Computed values

Compound & Symmetry & Case & observed & Theory & Remark & Result \\
\hline
Fe3Co5 & Pmm2 & Ru substituting for Fe (site 3 of 3), 16.7% Ru & - & PBE & - & density of electronic states g(E) within roughly 0.4 eV on either side of the Fermi level 1.025 states/eV per atom; spin polarisation in the vicinity of the Fermi level -58.89 %; total magnetic moment per cell 32.04 μ_B; maximum local spin moment 2.743 μ_B \\
tetragonal Sc$_2$GaN$_3$ (001) & I4/mmm, no. 139 & 13.2 Å film & - & LDA & doubtful: it includes the strain energy of another functional's geometry & surface energy γ 1.26 J/m² \\
NiAs-type TiAs & P63/mmc & (11-20) surface, 9.0 Å film & - & PBEsol & - & E$_{vac}$ − E$_F$ 4.26 eV \\
monoclinic Ge$_4$SSe$_2$Te & Pm, no. 6 & neutral S on the Se site (site 1 of 2), 32-atom cell, from the pure elements & - & rVV10 & - & E$_f$ -0.27 eV \\
In6AlGaN8 & Cm & - & - & PET-OMat-S (machine-learned potential) & - & highest Gamma-point phonon wavenumber of the calculated cell 573.0 cm^-1 \\
hexagonal NbMo$_3$S$_8$ & P$\bar{6}$m2, no. 187 & neutral interstitial S, 36-atom cell & - & PBE+D3(BJ) & - & density of electronic states g(E) within roughly 0.4 eV on either side of the Fermi level 0.189 states/eV per atom \\
orthorhombic Zr$_2$Ti$_2$CrN$_5$ (010) & Immm, no. 71 & 8.7 Å film & - & PBEsol & - & magnetic moment per atom 0.28 Bohr magnetons per atom \\
tetragonal BeZnO$_2$ (110) & I$\bar{4}$2d, no. 122 & 7.5 Å film & - & LDA & - & conduction band minimum below the vacuum level 3.97 eV \\
trigonal ordered Hf$_{0.75}$Zr$_{0.25}$Mn$_2$ & P3m1, no. 156 & - & - & PET-OMat-S (machine-learned potential) & - & ΔE$_f$ -0.29 eV/atom \\
Co & Fm-3m & (110) surface, 7.5 Å film & Co (Fm-3m): mean surface energy = 1.95 J/m² (solid-vapour, near melting point) & MEAM (force field) & - & surface energy γ 2.25 J/m² \\
monoclinic ordered GaSe$_{0.75}$S$_{0.25}$ & Cm, no. 8 & 2D form, 4 layers & - & r2SCAN+D3(BJ) & - & calculated minimum direct energy gap 1.755 eV \\
α-MoSi2 & I4/mmm & (001) surface, 3.9 Å film & - & PET-OMat-S (machine-learned potential) & - & surface energy γ 2.17 J/m² \\
tetragonal scheelite bismuth orthovanadate (001) & - & 11.6 Å film & - & LDA+U & - & E$_{vac}$ − E$_{VBM}$ 7.21 eV \\
HfZr3P4I4 & P3m1 & - & - & PBE+D3(BJ) & doubtful & conduction-band effective mass 0.61 m_e \\
NiFe & Cmmm & (010) surface, 5.4 Å film & - & MEAM (force field) & - & surface energy γ 2.11 J/m² \\
In3AsSb2 & P3m1 & (11-20) surface, 4.5 Å film & - & PET-OMAD-S (machine-learned potential) & - & surface energy γ 0.38 J/m² \\
orthorhombic ScGe (scandium monogermanide) & Cmcm, no. 63 & (010) face, 10.0 Å film & - & PBE & - & density of electronic states g(E) within roughly 0.2 eV on either side of the Fermi level 0.550 states/eV per atom \\
rhombohedral antimony(III) selenide & - & neutral interstitial H, 35-atom cell, Se-rich & - & PBE+D3 & doubtful: it includes the strain energy of another functional's geometry & E$_f$ 1.20 eV \\
rhombohedral In$_3$Al$_2$P$_3$As$_2$ & R3m, no. 160 & - & - & MACE-MPA-0 (machine-learned potential) & - & elastic constant C$_{44}$ 23.80 GPa \\
K3NbO8 & I-42m & neutral K vacancy (12-fold site), 24-atom cell & - & PBEsol & - & calculated largest E$_g$ near the Fermi energy 2.669 eV; calculated E$_{LUMO}$ − E$_{HOMO}$ 0.000 eV \\
AlGa$_{2}$InP$_{4}$ & Cm & (010)-oriented surface, film thickness 9.9 Å & - & SevenNet-l3i5 (machine-learned potential) & - & surface energy γ 0.63 J/m² \\
α-GeSe & Pnma & sheet, 1 layer & GeSe (orthorhombic (GeS-type, Pnma)): ionisation energy = 5.47 eV (photoemission) & HSE06@PBE & - & E$_{vac}$ − E$_{VBM}$ 4.68 eV \\
titania-II (001) & - & 4.9 Å film & TiO2 (phase not stated): electron affinity = 3.9 eV & PBEsol & - & conduction band minimum below the vacuum level 4.47 eV \\
monoclinic GaAl$_2$AsSb$_2$ & Cm, no. 8 & - & - & PBE+D3 & - & calculated largest E$_g$ near the Fermi energy 0.657 eV; calculated E$_{LUMO}$ − E$_{HOMO}$ 0.657 eV \\
BaSnF4 & P4/nmm & sheet, 1 layer & - & PBE+D3(BJ) & - & ΔE$_f$ -3.11 eV/atom \\
rhombohedral HfZrCN & R3m, no. 160 & - & - & PBEsol & - & density of electronic states g(E) within roughly 0.2 eV on either side of the Fermi level 0.240 states/eV per atom; average electron speed at the Fermi level 8.489 10⁵ m/s \\
triclinic TiHfTaNbO$_8$ & P$\bar{1}$, no. 2 & - & - & PBE & doubtful: the cell and its end members may not have kept one structure & energy of mixing ΔE$_{mix}$ (reference states: TiHf$_2$NbO$_8$ and TiTa$_2$NbO$_8$, both in space group C2/m) 1.179 meV/atom \\
L11 PtAg (11$\bar{2}$0) & R$\bar{3}$m, no. 166 & 5.6 Å film & - & EAM (force field) & - & surface energy γ 1.84 J/m² \\
orthorhombic Mg$_3$Zn$_4$S$_3$Se$_4$ & Imm2, no. 44 & substitutional P on the Se site (site 4 of 4), 25% P & - & PBEsol & - & lattice parameter a 3.917 Å; b lattice parameter 3.922 Å; lattice parameter c 40.12 Å; average distance from the impurity site to the 4 nearest atoms 2.357 Å; change in average atomic volume -1.996 % \\
Nb2W3Mo2 & C2/m & - & - & MACE-MPA-0 (machine-learned potential) & - & ΔE$_f$ -0.06 eV/atom \\
orthorhombic AlTaO$_4$ (aluminium tantalate) & Cmc2$_1$, no. 36 & - & - & WC & doubtful: it includes the strain energy of another functional's geometry & ΔE$_f$ -2.73 eV/atom \\
rhombohedral Cd$_2$Zn$_3$S$_4$Se & R3m, no. 160 & - & - & Stillinger-Weber (force field) & - & bulk modulus B$_0$ 76 GPa \\